Computed values

monoclinic InAlSnO$_{4}$ (C2/m) | r2SCAN+rVV10 | calculated energy gap: 0.0 eV
cubic RbNaHfTeO$_{6}$ (F-43m) | DFT-HSE06 | calculated energy gap: 4.5 eV
orthorhombic Si$_{3}$B$_{4}$ (Cmcm) | DFT-r2SCAN | ΔH$_{f}$: 0.2 eV per atom
V3Mn2Fe (Pm) | DFT-r2SCAN | atomic volume: 13 Å³ per atom
tetragonal FeVSiO$_{5}$ (P4$_{1}$22) | r2SCAN+U (remark: the magnetic order is undecided) | magnetization M: 0.0 μB/atom
monoclinic BiNbReO$_{6}$ (Pc), (0 1 0)-oriented surface | DFT-r2SCAN (remark: perhaps lowered by a distortion) | specific surface energy: 0.8 J m-2
orthorhombic Ga$_{2}$TiO$_{4}$Se (Ibam) | r2SCAN+U+rVV10 (remark: the magnetic order is undecided) | magnetization M: 0.1 μB/atom
LaAgRuO4 (P4/mmm) | DFT-r2SCAN | atomic volume: 15 Å³ per atom
tetragonal Ca$_{2}$CdO$_{3}$ (I4/mmm) | r2SCAN+rVV10 | ΔH$_{f}$: -2.6 eV per atom
tetragonal Mn$_{5}$SiB$_{2}$ (I4/mcm) | DFT-r2SCAN | maximum local magnetic moment: 2.39 μB | magnetization: 1.39 T | spin polarization ratio at the Fermi energy (absolute value): 44 % | energy of the lowest non-ferromagnetic order relative to the ferromagnetic state: 56 meV per magnetic atom; vs lab value: saturation moment per atom = 0.7664 μB (polycrystal, 5 K, SQUID magnetometry)
triclinic KSc$_{3}$In$_{3}$(NO$_{2}$)F$_{20}$ (P-1) | DFT-r2SCAN | atomic volume: 15 Å³ per atom
tetragonal LiNbFe$_{2}$SiP (P4/nmm) | DFT-r2SCAN | theoretical density: 5.40 g/cm³ | formation energy ΔE$_{cp}$ relative to the most competing phases: 43 meV/atom | E$_{coh}$ per atom: 4.79 eV per atom | density of states at the Fermi energy: 0.38 per eV per atom